Calculated properties

crystal	symmetry	system	theory	remark	cell volume per atom [Å³/atom]	experiment
C40 CrSi₂	-	+1% uniaxial strain along [0001]	PBEsol	-	11.7	unstrained CrSi2 (P6422): volume = 12.02 Å³/atom (diffraction)
V4HfSiN2	P-6m2	-	r²SCAN	-	12.1	-
Y₄SiPTeSe	P2/m, #10	-	PBEsol	-	24.4	-
tetragonal Bi₄Ti₃O₁₂	-	at 7.5 GPa	PBEsol	-	11.8	Bi4Ti3O12 (Fmmm) at ambient pressure: volume = 12.97 Å³/atom (diffraction)
ordered SnTe₀.₂₅S₁.₇₅	P3m1, #156	+1.5% biaxial strain in the (0001) plane	r2SCAN+D3(BJ)	-	24.9	-
CuBr₂	Pa3̄, #205	-	LDA	doubtful	20.0	CuBr2 (C2/m): volume = 25.58 Å³/atom (293 K, diffraction)
Nb₅W₄Co	P4/mmm, #123	-	HSE06	not the ground state; doubtful	16.2	-
Ta₂WVTe₈	P3m1, #156	+0.8% biaxial strain in the (0001) plane	rev-vdW-DF2	-	26.4	-
GaAl₃P₃As	Pm, #6	-	PBEsol	-	21.0	-
C₇H₅Cl₂NO₂	P1̄, #2	-	rVV10	-	11.2	-
FeCoNi₃	R3m, #160	at 4 GPa	PET-OMat-S (machine-learned potential)	-	10.4	-
Mg₂Pt₂Ga	Immm, #71	-	PBEsol	-	17.2	-
ordered Ga₀.₅Al₀.₅P	R3m, #160	-	PET-MAD-S 1.6 (machine-learned potential)	-	20.4	-
Pd2Cd	P63/mmc	-	SCAN+rVV10	-	16.2	-
K2NiCl5	I4mm	-	PBEsol	-	26.3	-
Pb₃SnSe₂Te₂	R3m, #160	-	PBEsol	-	30.3	-
Zr₂PtCo	P2₁/m, #11	-	PBEsol	-	17.3	-
AgZrPd₂	P6₃/mmc, #194	-	PBEsol	-	17.5	-
KNp₂Te₆	Immm, #71	-	SevenNet-l3i5 (machine-learned potential)	-	34.1	-
Pt2Ge3Se5	R-3m	-	MACE-MPA-0 (machine-learned potential)	-	20.9	-
Ba₆SnO₈	Fm3̄m, #225	-	LDA	-	20.1	-
cubic SrVO₃	-	+0.5% uniaxial strain along [110]	PBEsol	-	11.1	unstrained SrVO3 (Pm-3m): volume = 11.32 Å³/atom (diffraction)
Na₂LiWO₃F₃	R3, #146	-	PET-OMAD-S (machine-learned potential)	-	12.6	-
Cs₂SiH₆	Fm3̄m, #225	+1% uniaxial strain along [001]	LDA	-	15.4	-